Computed values

When CsTa(PO4)2 (#11) is calculated with r2SCAN meta-GGA, the volume is 17.2 Å³ per atom.
When SrPbS2 (P4/mmm) is calculated with vdW-DF-cx, the volume is 26.4 Å³ per atom.
We ran r2SCAN meta-GGA on Sr2PbB6S12 (#9) and found that its formation energy is -0.91 eV per atom.
We ran DFT (PBEsol) on thorium palladium silicide (ThPd2Si2) (#139) and found that its bulk modulus is 161 GPa.
When ZrTc2 intermetallic (#227) is calculated with a calculation of the electrons' pair interaction (RPA screening on LDA's bands), the screened Coulomb repulsion μ is 0.36.
We ran r²SCAN, averaged at 300 K on cristobalite-type BAsO4 (I-4) and found that its mean hole mass is 3.08 mₑ.
We ran r²SCAN+rVV10 on ordered ZrNI0.5Cl0.5 (#166) and found that its density is 5.39 g/cm³, its energy above competing phases is 14 meV/atom and its cohesive energy is 5.97 eV/atom.
When magnesium ruthenium phosphide (MgRu2P2) (#139) is calculated with r2SCAN meta-GGA, the calculated band gap is 0.00 eV.
We ran r2SCAN meta-GGA on LiSrBr3 (P63/mmc) and found that its calculated band gap is 4.57 eV.
When ZnInSbTe (#31) is calculated with r²SCAN+rVV10, the calculated Kane energy of the transition across the least direct gap is 4.07 eV.
When sodium indium bromide (NaInBr2) (#123) is calculated with r²SCAN+rVV10, with polar phonons by Feynman's polaron, the mass of the electrons' large polaron is 0.348 mₑ and the mass of the holes' large polaron is 0.254 mₑ.
Measurements on AuBe (P213) find a volume of 12.71 Å³/atom (diffraction). When AuBe intermetallic (#221) is calculated with r2SCAN meta-GGA, the volume is 12.8 Å³ per atom.
We ran DFT (PBEsol) on yttrium ruthenium arsenide (YRu2As2) (#139) and found that its magnetic moment is 0.00 μB per atom.
We ran r2SCAN meta-GGA on Pt5SnSi (P4/mmm) and found that its phonon-limited resistivity at 300 K along the best direction is 13.72 μΩ cm, its ratio of the highest to the lowest resistivity by direction is 1.54, its phonon-limited resistivity at 77 K by Ziman's formula in r2SCAN is 3.72 μΩ cm, its rise of the phonon-limited resistivity with temperature at 300 K in r2SCAN is 0.348 % per K, its Drude lifetime of the electrons at 300 K in r2SCAN is 33.8 fs and its plasma energy in r2SCAN is 2.84 eV.
When SnAs2Se4 (#166) is calculated with HSE06 hybrid DFT, the calculated least direct gap is 0.71 eV.
Experimentally, KN3 (I4/mcm) has an electronic permittivity of 2.3. When potassium nitride (KN3) (#12) (gap: HSE06, wavelength: 589, thickness: 500) is calculated with r²SCAN+rVV10 with independent particles and HSE06's gap, the electronic permittivity by independent particles is 3.08.
When YCuCdP2 (P3m1) is calculated with r2SCAN meta-GGA, the formation energy is -0.82 eV per atom.
We ran r2SCAN meta-GGA on zirconium titanium oxide (ZrTi2O6) (#74) (remark: without LO-TO splitting) and found that its highest zone-center phonon is 807 cm⁻¹.
When yttrium nickel carbide (Y3Ni3C2) (#115) is calculated with r2SCAN meta-GGA, the magnetic moment is 0.00 μB per atom.
We ran HSE06 hybrid DFT on sulvanite-type Cu3TaTe4 and found that its calculated band gap is 1.86 eV.
We ran r²SCAN+rVV10 on lead gallium iodide (PbGaI5) (#82) and found that its formation energy is -0.58 eV per atom.
We ran r2SCAN meta-GGA on LiPtBi2 intermetallic (#164) and found that its density is 11.05 g/cm³, its energy above competing phases is -18 meV/atom, its cohesive energy is 3.38 eV/atom and its states at Fermi level is 0.29 per eV per atom.
When orthorhombic CaH2 is calculated with r2SCAN meta-GGA, the electronic permittivity by r2SCAN is 4.12.
When Ti2Be3Zn intermetallic (#166) is calculated with r2SCAN meta-GGA, the calculated band gap is 0.00 eV.
We ran HSE06 hybrid DFT on chalcopyrite InAlAs2 (I-42d) and found that its calculated least direct gap is 1.64 eV.
We ran r²SCAN+rVV10, from the optical spectrum on Ba2Pt intermetallic (#166) and found that its plasma energy of the free electrons is 2.62 eV.
When ThAgTl intermetallic (#186) is calculated with DFT (PBEsol), the magnetic moment is 0.00 μB per atom.
We ran PBEsol, at 300 K with vibrations on molybdenum phosphide (Mo2P3) (#187) and found that its volume at 300 K with vibrations by PBEsol is 15.31 Å³ per atom.
We ran r2SCAN meta-GGA on BaPt5 intermetallic (#191) and found that its volume is 19.4 Å³ per atom.
Experiment gives CaAl4O7 (C2/c) a density of 2.9 g/cm³ (monoclinic, theoretical density). We ran r²SCAN+rVV10 on grossite (CaAl4O7) and found that its density is 2.92 g/cm³, its energy above competing phases is 29 meV/atom and its cohesive energy is 6.44 eV/atom.
We ran r2SCAN meta-GGA on Ca2SbO3(OH)3 (Cm) and found that its density is 3.55 g/cm³, its energy above competing phases is 44 meV/atom and its cohesive energy is 4.57 eV/atom.
We ran HSE06 hybrid DFT on strontium copper zinc phosphide (Sr2CuZn2P3) (#194) and found that its calculated least direct gap is 1.07 eV.